DFT results

| compound | symmetry | system | observed | theory | remark | result |
|---|---|---|---|---|---|---|
| Pd3CoSi8 | Cmmm, #65 | - | - | PBE | - | density of states within about 0.4 eV of the Fermi level 0.272 states/eV per atom |
| NaSbF4 | R-3m, #166 | - | NaSbF4 (P21/c): volume 15.89 Å³/atom (diffraction) | PET-MAD-S 1.6 (machine-learned potential) | - | volume 14.1 Å³ per atom |
| Li2SrGeS4 | I-42m | -1.6% biaxial strain in the (001) plane | - | PBE+D3 | - | hole mass (harmonic mean over directions) 0.870 m_e; energy relative to the unstrained cell 2.882 meV/atom; mean in-plane stress, positive in tension -1.352 GPa |
| CdCl2 | Fm-3m, #225 | - | - | r2SCAN | doubtful: it includes the strain energy of another functional's geometry | energy relative to the R-3m structure 221.7 meV/atom |
| AuCoErB2 | I-4m2, #119 | at the lattice parameters of ErCoCuB2 | - | PBE | - | computed band gap 0.00 eV |
| MoS2 | - | two-dimensional (2D) nanosheet | - | PET-MAD-S 1.6 (machine-learned potential) | without LO-TO splitting | highest zone-center phonon 434 cm⁻¹ |
| ordered CdS0.75Se0.25 | Pmm2, #25 | - | - | PBE | - | computed smallest direct gap 0.816 eV |
| AlGaPSb | Pmm2, #25 | at the lattice parameters of GaAlAsSb | - | PBEsol | - | shear modulus (Hill average) 35.76 GPa; Young's modulus (Hill average) 86.78 GPa; Poisson's ratio (Hill average) 0.213; longitudinal speed of sound in a polycrystal 4.937 km/s; transverse speed of sound in a polycrystal 2.980 km/s |
| Mg2Ba | P6_3/mmc, #194 | - | - | MACE-MPA-0 (machine-learned potential) | - | lowest optical phonon at the zone centre (negative if imaginary) 39.68 cm⁻¹ |
| Pt6MgCaO8 | Pm-3, #200 | - | - | PW91 | - | density of states within about 0.4 eV of the Fermi level 0.213 states/eV per atom |
| cubic perovskite TiSrO3 | - | (001) in-plane biaxial strain of -2% | unstrained TiSrO3 (cubic perovskite, Pm-3m): smallest direct gap 3.75 eV (Γ-Γ) | PBEsol | - | computed smallest direct gap 2.201 eV |
| ordered Mo0.5W0.5Te2 | P-6m2, #187 | - | - | LDA | - | electron effective mass 0.50 electron masses |